Computed values

Q: What does rev-vdW-DF2 give for hexagonal Ga$_2$TeS [P6$_3$mc]?
A: The atomic volume is 26.3 Å^3/atom.

Task: estimate the r2SCAN+rVV10 result for monoclinic Sc$_2$IrNi$_2$Pt [C2/c].
Answer: atomic volume 15.0 Å^3/atom

Q: What does DFT (PBEsol) give for cubic MoNi$_7$ [Fm$\bar{3}$m]?
A: The atomic volume is 11.0 Å^3/atom.

Task: estimate the r2SCAN meta-GGA result for ZrTaCoNi3 [R3m].
Answer: atomic volume 13.1 Å^3/atom

Task: estimate the HSE06 hybrid DFT result for orthorhombic CaNiSi$_3$ [Cmmm].
Answer: atomic volume 16.6 Å^3/atom

Task: estimate the DFT (PBEsol) result for orthorhombic YLuO$_3$ [Pnma] (-1.5% isotropic strain within the (100) plane).
Answer: atomic volume 13.0 Å^3/atom

Task: estimate the DFT (PBEsol) result for monoclinic MnPt$_2$Pd$_8$ [C2/m] (ferromagnetic).
Answer: atomic volume 14.5 Å^3/atom

Task: estimate the PET-OMat-S (machine-learned potential) result for orthorhombic Ti$_2$Ta$_3$V$_3$ [Immm] (10 GPa).
Answer: atomic volume 15.3 Å^3/atom

Q: What does r2SCAN meta-GGA give for monoclinic W$_2$GeSi$_3$ [Cm]?
A: The atomic volume is 13.8 Å^3/atom.

Task: estimate the r2SCAN meta-GGA result for cubic UNi$_4$Al [F$\bar{4}$3m] (+2% isotropic strain within the (001) plane).
Answer: atomic volume 13.4 Å^3/atom

Task: estimate the SevenNet-l3i5 (machine-learned potential) result for NaYSSe [R3m].
Answer: atomic volume 24.6 Å^3/atom

Q: What does DFT (PBEsol) give for SrYLuF8 [C2/c]?
A: The atomic volume is 12.8 Å^3/atom.

Task: estimate the BEEF-vdW result for triclinic GaS$_2$ [P$\bar{1}$].
Answer: atomic volume 25.6 Å^3/atom

Task: estimate the MACE-MPA-0 (machine-learned potential) result for monoclinic CuAg$_2$Se [C2/m].
Answer: atomic volume 18.5 Å^3/atom

Task: estimate the HSE06 hybrid DFT result for scheelite-type LuVO$_4$ [I4$_1$/a] (+1.6% isotropic strain within the (001) plane).
Answer: atomic volume 11.7 Å^3/atom
Measurements on unstrained LuVO4 (I41/amd) find a volume of 12.80 Å³/atom (298 K, diffraction).

Q: What does r2SCAN meta-GGA give for monoclinic OsGaO$_4$ [P2$_1$/c] (+0.5% isotropic strain within the (100) plane)?
A: The atomic volume is 10.5 Å^3/atom.

Task: estimate the DFT (PBEsol) result for cubic Ba$_2$PtNiZn$_6$ [Fm$\bar{3}$m].
Answer: atomic volume 21.7 Å^3/atom

Q: What does r2SCAN meta-GGA give for orthorhombic Ti$_3$MoCo$_2$Si$_3$ [Amm2]?
A: The atomic volume is 13.5 Å^3/atom.

Q: What does r2SCAN+D3(BJ) give for trigonal Ca$_2$Al$_2$Te$_5$ [P$\bar{3}$m1]?
A: The atomic volume is 32.7 Å^3/atom.

Task: estimate the r2SCAN meta-GGA result for BaYFe4P4 [P4/mmm] (at 3 GPa).
Answer: atomic volume 15.4 Å^3/atom

Q: What does r2SCAN meta-GGA give for rhombohedral WCu$_4$ [R$\bar{3}$m]?
A: The atomic volume is 12.7 Å^3/atom.

Q: What does SevenNet-0 (machine-learned potential) give for orthorhombic AlNi$_5$ [Cmmm]?
A: The atomic volume is 11.1 Å^3/atom.

Task: estimate the r2SCAN meta-GGA result for rhombohedral Sr$_2$BiSbO$_6$ [R$\bar{3}$] (12 GPa).
Answer: atomic volume 13.7 Å^3/atom

Q: What does SevenNet-0 (machine-learned potential) give for TaRuCuPt [Pmmm] (remark: doubtful: it relaxed to a cell whose proportions differ from the given one's by over 8%)?
A: The atomic volume is 14.8 Å^3/atom.

Q: What does DFT (PBEsol) give for hexagonal V$_3$AlN$_2$ [P6$_3$/mmc]?
A: The atomic volume is 10.5 Å^3/atom.

Task: estimate the DFT (PBEsol) result for trigonal NaLiSc$_2$S$_4$ [P3m1] (4 GPa).
Answer: atomic volume 17.6 Å^3/atom

Task: estimate the r2SCAN meta-GGA result for monoclinic CuCdAlSe$_3$ [Cm].
Answer: atomic volume 23.8 Å^3/atom

Task: estimate the PET-OMat-S (machine-learned potential) result for tetragonal Al$_4$RuCo$_4$Ni [P4/mmm].
Answer: atomic volume 11.9 Å^3/atom

Task: estimate the EAM (force field) result for orthorhombic FeCo$_3$Ni$_4$ [Immm] (+1.6% isotropic strain within the (100) plane).
Answer: atomic volume 11.2 Å^3/atom

Q: What does HSE06 hybrid DFT give for Cu2ScInO4 [R-3m]?
A: The atomic volume is 13.2 Å^3/atom.

Q: What does HSE06 hybrid DFT give for orthorhombic SrPbHf$_2$O$_6$ [Imm2] (+0.75% isotropic strain within the (100) plane)?
A: The atomic volume is 13.8 Å^3/atom.

Task: estimate the MACE-MPA-0 (machine-learned potential) result for monoclinic Ga$_2$Al$_4$Sb$_3$As$_3$ [Cm].
Answer: atomic volume 26.6 Å^3/atom